Ga8 Pd3 Tb3 in Cmcm, #63
functional: r2SCAN meta-GGA
energy of formation: -0.76 eV per atom

Hf7 O16 Zr1 in P-1, #2
functional: r2SCAN meta-GGA
energy of formation: -3.79 eV per atom

Nd2YTaN4 in C2/c
functional: r2SCAN meta-GGA
energy of formation: -1.59 eV per atom

Ge1 Si1 Zr1 in Cmcm, #63
functional: DFT (PBEsol)
energy of formation: -0.72 eV per atom

Al3 Pt2 in P-3m1, #164
functional: r2SCAN meta-GGA
energy of formation: -1.08 eV per atom
measured: formation enthalpy -475 kJ/mol, or -0.9846 eV/atom (quoted from the de Boer and Pretorius compilations)

Cu2 O3 Si1 in C2/c, #15
functional: r2SCAN meta-GGA
energy of formation: -1.68 eV per atom

Ca7 K2 in P-3m1, #164
functional: r²SCAN+rVV10
energy of formation: 0.04 eV per atom

Ca3In2N3 in I4/mmm
functional: r2SCAN meta-GGA
energy of formation: -0.65 eV per atom

O4 Re1 Sr1 in I4_1/a, #88
functional: r2SCAN meta-GGA
energy of formation: -2.37 eV per atom

Cd1 I4 Pb1 in P2_1/c, #14
functional: r²SCAN+rVV10
energy of formation: -0.69 eV per atom

Co1 O3 Rh1 in R3c, #161
functional: r²SCAN+U
energy of formation: -1.08 eV per atom

O15 Sn3 Ta5 in Pc, #7
functional: r2SCAN meta-GGA
energy of formation: -2.58 eV per atom

Cu1 Hf2 Li1 N2 Se2 in P2/m, #10
functional: HSE06 hybrid DFT
energy of formation: -1.34 eV per atom

O9 Os2 Rb2 in C2/m, #12
functional: r2SCAN meta-GGA
energy of formation: -1.31 eV per atom

HfTiO4 in P2/c
functional: r²SCAN+U
energy of formation: -3.58 eV per atom
measured: HfTiO4 (orthorhombic alpha-PbO2 type, disordered, Pbcn): formation enthalpy -2034 kJ/mol (powder, 298 K, oxide-melt solution calorimetry with tabulated oxide enthalpies)

In1 N3 O2 P2 in P2_1/c, #14
functional: r2SCAN meta-GGA
energy of formation: -1.14 eV per atom

Ca2 Li1 Mg2 S6 Y1 in C2/m, #12
functional: r²SCAN+rVV10
energy of formation: -2.08 eV per atom

Ni2 O12 Pt5 in P2/m, #10
functional: r²SCAN+U
energy of formation: -0.75 eV per atom

Ge1 K4 Pd2 S24 Si9 in P4/n, #85
functional: r2SCAN meta-GGA
energy of formation: -0.88 eV per atom

O4 Ti1 V1 in P2_1/m, #11
functional: r²SCAN+rVV10
energy of formation: -3.00 eV per atom

Ga3 Si4 Zr4 in Cmcm, #63
functional: r2SCAN meta-GGA
energy of formation: -0.68 eV per atom

Ba4 O5 Sr1 in I4/m, #87
functional: r2SCAN meta-GGA
energy of formation: -2.79 eV per atom

B4 Ba2 Se13 in P2_1/c, #14
functional: HSE06 hybrid DFT
energy of formation: -0.66 eV per atom

scandium niobate (ScNbO4) in C2/m, #12
functional: r2SCAN meta-GGA
energy of formation: -3.35 eV per atom